{"formula": "RbKTeO4", "sg": "Ama2", "xc": "r2SCAN meta-GGA", "cell volume per atom [Å³ per atom]": 20.9}
{"formula": "HfGeTe4", "sg": "Cmc2_1, no. 36", "xc": "r²SCAN+D4", "cell volume per atom [Å³ per atom]": 30.1, "measured": "volume 29.03 Å³/atom (290 K, diffraction)"}
{"formula": "TlNdSe2", "sg": "R-3m", "xc": "HSE06 hybrid DFT", "cell volume per atom [Å³ per atom]": 31.1}
{"formula": "CoIr16Si15", "sg": "Cm, no. 8", "xc": "r2SCAN meta-GGA", "cell volume per atom [Å³ per atom]": 14.0}
{"formula": "Li2C2N8·2H2O", "sg": "P-1, no. 2", "xc": "r²SCAN+D4", "cell volume per atom [Å³ per atom]": 9.9}
{"formula": "Mn13Ge2", "sg": "P-1, no. 2", "xc": "r2SCAN meta-GGA", "cell volume per atom [Å³ per atom]": 14.8}
{"formula": "LiMgZr", "sg": "P4/nmm, no. 129", "xc": "r2SCAN meta-GGA", "cell volume per atom [Å³ per atom]": 21.8}
{"formula": "TaNbO4", "sg": "I4_1, no. 80", "xc": "r2SCAN meta-GGA", "cell volume per atom [Å³ per atom]": 11.8}
{"formula": "Ni3N", "sg": "P6322", "xc": "revTPSS", "cell volume per atom [Å³ per atom]": 9.5}
{"formula": "MnZrO3", "sg": "R-3, no. 148", "xc": "r²SCAN+U", "cell volume per atom [Å³ per atom]": 12.3}
{"formula": "Ti5Al11", "sg": "P4mm, no. 99", "xc": "r2SCAN meta-GGA", "cell volume per atom [Å³ per atom]": 15.7}
{"formula": "rock-salt GeTe", "xc": "r2SCAN meta-GGA", "cell volume per atom [Å³ per atom]": 26.9, "measured": "volume 26.81 Å³/atom (diffraction)"}
{"formula": "Sr4Ag3In", "sg": "Pmm2, no. 25", "xc": "r2SCAN meta-GGA", "cell volume per atom [Å³ per atom]": 32.8}
{"formula": "SrCd", "sg": "Pm-3m, no. 221", "case": "NSP calculation", "xc": "r2SCAN meta-GGA", "cell volume per atom [Å³ per atom]": 33.0, "measured": "SrCd (Pm-3m): volume 32.07 Å³/atom (diffraction)"}
{"formula": "Sc3AsTe2", "sg": "R-3m, no. 166", "xc": "r²SCAN+rVV10", "cell volume per atom [Å³ per atom]": 23.5}
{"formula": "Hf2ZnN", "sg": "Cmcm, no. 63", "xc": "r2SCAN meta-GGA", "cell volume per atom [Å³ per atom]": 14.9}